{"compound": "yttrium palladium oxide (YPd6O8)", "space_group": "Fm-3m", "method": "r²SCAN", "shear modulus [GPa]": 34, "Young's modulus [GPa]": 94}
{"compound": "titanium(IV) oxide (TiO2)", "space_group": "C2/m", "system": "(1 0 0) surface, on: cation", "method": "r2SCAN+U", "adsorption energy of H2O on a metal or metalloid ion [eV]": -1.40, "adsorption energy of NH3 on a metal or metalloid ion [eV]": -1.28, "adsorption energy of H2O on a metal or metalloid ion less that of NH3 [eV]": -0.12}
{"compound": "Na8Bi3Nb4SbO24", "space_group": "R3", "method": "r²SCAN", "density [g/cm³]": 5.21, "energy above competing phases [meV/atom]": 46, "cohesive energy [eV/atom]": 4.82}
{"compound": "alpha-bismuth orthotantalate", "system": "point defect V_Bi^{0}, Bi-rich conditions", "method": "r²SCAN", "formation energy [eV]": 6.84}
{"compound": "Ru-Rh compound Ru3Rh", "space_group": "Amm2", "method": "r²SCAN", "net magnetic moment [μB per atom]": 0.00}
{"compound": "TlPbHgIn5(OH)16F8", "space_group": "P-1", "method": "HSE06+D3", "theoretical band gap with spin-orbit coupling [eV]": 2.69, "density [g/cm³]": 5.24, "energy above competing phases [meV/atom]": 39}
{"compound": "PdAlTe2", "space_group": "R-3m", "system": "(0001) surface", "method": "r2SCAN+rVV10", "surface energy [J/m²]": 0.16}
{"compound": "Sc-Hf-Zr-Al compound ScHfZrAl", "space_group": "Pmmm", "system": "(1 1 1) surface", "method": "r²SCAN", "surface energy [J/m²]": 1.66}
{"compound": "K3Na(TeO3)2", "space_group": "P-3", "method": "r2SCAN+rVV10", "density [g/cm³]": 3.71, "energy above competing phases [meV/atom]": 22, "cohesive energy [eV/atom]": 3.82}
{"compound": "BaAg2SiTe4", "space_group": "I-42m", "method": "r²SCAN", "shear modulus [GPa]": 10, "Young's modulus [GPa]": 27}
{"compound": "lanthanum bismuth telluride (La3BiTe3)", "space_group": "P2_13", "method": "HSE", "theoretical band gap [eV]": 0.99}
{"compound": "thorium hafnium tin carbide (Th2HfSnC2)", "space_group": "P6_3/mmc", "method": "GGA-PBEsol", "density [g/cm³]": 11.11, "energy above competing phases [meV/atom]": 116, "states at Fermi level [per eV per atom]": 0.43}
{"compound": "La3O3(O2)2", "space_group": "C2/m", "method": "r²SCAN", "density [g/cm³]": 5.74, "energy above competing phases [meV/atom]": 69, "cohesive energy [eV/atom]": 5.93}
{"compound": "Li3GeTeSe2", "space_group": "P2_1/c", "method": "r2SCAN+rVV10", "density [g/cm³]": 3.88, "energy above competing phases [meV/atom]": 54, "cohesive energy [eV/atom]": 3.32}
{"compound": "CsLi3Si4O10", "space_group": "C2/m", "method": "r2SCAN+rVV10", "volume [Å³ per atom]": 13.8}
{"compound": "titanium niobium vanadium boride (TiNb10VB24)", "space_group": "P-6m2", "method": "r²SCAN", "shear modulus [GPa]": 217, "Young's modulus [GPa]": 518}
{"compound": "K2Na2Nd4Nb2O13", "space_group": "C2/c", "method": "HSE", "remark": "4f levels left out", "theoretical band gap [eV]": 5.49}
{"compound": "InNb2S4", "space_group": "R-3m", "method": "r2SCAN+rVV10", "formation energy [eV per atom]": -1.13}
{"compound": "Y3Pa3Ge2Si9", "space_group": "Pmm2", "method": "r²SCAN", "bulk modulus [GPa]": 108}
{"compound": "γ-Ca2SiO4", "space_group": "Pnma", "method": "PBE0", "formation energy [eV per atom]": -3.19, "measured": "formation enthalpy -539 kcal/mol (γ, single crystal, 298 K)"}
{"compound": "Cu-Be compound CuBe", "space_group": "Pm-3m", "method": "r²SCAN", "volume [Å³ per atom]": 9.6, "measured": "volume 9.82 Å³/atom (diffraction)"}
{"compound": "FeGa(AsO4)2", "space_group": "P3_221", "method": "r2SCAN+U", "theoretical least direct gap [eV]": 3.30, "theoretical band gap with spin-orbit coupling [eV]": 3.25}
{"compound": "KSrBi(BO3)2", "space_group": "P2_1/m", "method": "r2SCAN+rVV10", "density [g/cm³]": 5.02, "energy above competing phases [meV/atom]": 35, "cohesive energy [eV/atom]": 5.61}
{"compound": "Sr-Zn compound SrZn12", "space_group": "Fm-3c", "system": "compare: mixture", "method": "RPBE", "volume in RPBE [Å³ per atom]": 17.81, "formation energy in RPBE [eV per atom]": -0.170}